First-principles data

Experiment gives CrN (Fm-3m) an ordered moment of 2.4 μB (for Cr, in the orthorhombic phase below the Néel point, by neutron diffraction). According to r2SCAN, rock-salt CrN (Fm-3m) (remark: not the ground state) has an electronic density of states near the Fermi level (within about 0.2 eV) of 0.295 states/eV per atom, a mean carrier speed at the Fermi energy of 2.772 10⁵ m/s, a spin polarisation in the vicinity of the Fermi level of 72.92 % and a max. atomic spin moment ms of 2.875 μ_B.